Calculated properties

- ScAlN2 in P-4m2: WC theoretical lowest direct bandgap 2.859 eV
- GST225 in Cm, (001) in-plane biaxial strain of +1%: rev-vdW-DF2 theoretical VBM–CBM gap 0.00 eV [expt.: unstrained Ge2Sb2Te5 (amorphous): optical gap 0.7 eV (Tauc gap, r = 2, approximate, Tauc plot)]
- γ-Si3N4 in Fd-3m: DFT-PBE longitudinal wave velocity of the polycrystalline aggregate 12.58 km/s, speed of sound (shear waves, polycrystal) 7.938 km/s, θD from the mean sound velocity 1278 K [expt.: longitudinal speed of sound 12.55 km/s (cubic spinel (gamma), ceramic, Brillouin scattering), transverse speed of sound 7.84 km/s (cubic spinel (gamma), ceramic, Brillouin scattering); Si3N4 (amorphous): Debye temperature 985 K]
- m-zirconium(IV) oxide: DFT (LDA) mean atomic volume 11.4 Å3/atom [expt.: volume 11.73 Å³/atom (298 K, diffraction)]
- wurtzite GaP in P63mc, -1.5% biaxial strain in the (0001) plane: GW (G₀W₀@PBE) theoretical lowest direct bandgap 2.294 eV [expt.: GaP (P63mc): band gap 2.19 eV (nanostructure, film, 10 K, photoluminescence excitation)]
- ZrSiGe2 in Pmm2: DFT (LDA) (remark: doubtful) DOS near EF (about ±0.2 eV) 0.349 states/eV per atom, mean Fermi speed 6.198 10⁵ m/s
- ilmenite-type LiNbO3 in R-3: DFT-PBE min. optical phonon freq. at Γ (imag. as negative) 163.2 cm^-1
- KLaZr2O6 in Pmm2: SevenNet-0 (machine-learned potential) min. optical phonon freq. at Γ (imag. as negative) 40.82 cm^-1
- Zn5C2Te in P-62m, (0001) in-plane biaxial strain of -1%: DFT-PBE mean atomic volume 16.8 Å3/atom
- GeSi9 in Imm2: DFT-PBEsol theoretical lowest direct bandgap 0.662 eV
- LiBeAs in P4/nmm, (110) in-plane biaxial strain of +1.5%: HSE06@PBE theoretical lowest direct bandgap 1.947 eV
- fluorite hafnium(IV) oxide: WC theoretical VBM–CBM gap 3.72 eV [expt.: HfO2 (phase not stated): band gap 5.8 eV (approximate value)]